DFT results

VW2MoSi8 (space group P2/m), -2% biaxial strain in the (010) plane
functional: DFT (PBE)
atomic volume: 13.1 Å3/atom

NiPb3P4 (space group I-42m), +2% biaxial strain in the (100) plane
functional: MACE-MPA-0 (machine-learned potential)
atomic volume: 26.2 Å3/atom

trigonal ordered Ga0.5Al0.5N (space group P3m1)
functional: r2SCAN meta-GGA
atomic volume: 10.9 Å3/atom

Hf2Ge (space group I4/mcm)
functional: DFT (PBEsol)
atomic volume: 18.7 Å3/atom

TiNbC2 (space group P4/mmm), +1.5% biaxial strain in the (001) plane
functional: DFT (PBEsol)
atomic volume: 10.8 Å3/atom

orthorhombic ordered Sn0.5Ge0.125Si0.375 (space group Pmm2), (010) biaxial strain, ε = +1.2%
functional: DFT (PBEsol)
atomic volume: 27.7 Å3/atom

cubic hafnium(IV) sulfide (space group Fd-3m)
functional: PET-MAD-S 1.6+D3(BJ) (machine-learned potential)
atomic volume: 22.6 Å3/atom

rhombohedral Mg1 O8 Sn7 (space group R3m)
functional: DFT (PBE)
atomic volume: 20.5 Å3/atom

Sc2TaVAl2As2 (space group Pm), at 6 GPa
functional: DFT (PBEsol)
atomic volume: 15.9 Å3/atom

tetragonal ordered Hf0.5Ti0.5C (space group P4/mmm)
functional: DFT (PBEsol)
atomic volume: 11.2 Å3/atom

orthorhombic silicon(IV) oxide (space group Fddd)
functional: DFT (PBEsol)
atomic volume: 14.0 Å3/atom
expt.: SiO2 (P3221): volume 12.58 Å³/atom (298 K, diffraction)

YAl2Ge2 (space group P-3m1)
functional: revTPSS
atomic volume: 20.5 Å3/atom
expt.: volume 20.52 Å³/atom (diffraction)

tetragonal Ge3 Si2 Sn1 (space group I-4m2), (001) biaxial strain, ε = +3%
functional: GFN1-xTB (tight binding)
atomic volume: 25.1 Å3/atom

hexagonal Ba2 H3 N1 S6 (space group P-62m)
functional: r2SCAN meta-GGA
atomic volume: 21.9 Å3/atom

W3GeSi5 (space group Cm)
functional: DFT-LDA
atomic volume: 13.5 Å3/atom

Ba3ZrSn2O9 (space group Cmmm)
functional: MACE-MPA-0+D3(BJ) (machine-learned potential)
atomic volume: 14.6 Å3/atom

Sc2InAlN4 (space group R-3m), +2.4% biaxial strain in the (0001) plane
functional: PET-OMat-S+D3(BJ) (machine-learned potential)
atomic volume: 11.2 Å3/atom

tetragonal N5 Nb4 V1 (space group I4/mmm)
functional: r2SCAN meta-GGA
atomic volume: 10.5 Å3/atom

TiOCl (space group Pmmn)
functional: rVV10
atomic volume: 16.4 Å3/atom
expt.: volume 17.06 Å³/atom (diffraction)

monoclinic C4 Cr1 Ti4 V1 (space group C2/m), (001) biaxial strain, ε = -2.4%
functional: SevenNet-0 (machine-learned potential)
atomic volume: 11.0 Å3/atom

α-quartz germanium oxide
functional: SevenNet-l3i5 (machine-learned potential)
atomic volume: 14.4 Å3/atom
expt.: volume 13.53 Å³/atom (diffraction)

monoclinic In1 N6 Sc4 Y1 (space group C2/m), (001) biaxial strain, ε = +0.8%
functional: r2SCAN meta-GGA
atomic volume: 12.4 Å3/atom

monoclinic Al2 As1 Ga3 P4 (space group Cm), [001] axis strained uniaxially by +1%
functional: DFT (PBEsol)
atomic volume: 20.9 Å3/atom

orthorhombic Bi2 Fe1 Ni1 (space group Cmmm), [100] axis strained uniaxially by -1.2%
functional: DFT (PBEsol)
atomic volume: 19.5 Å3/atom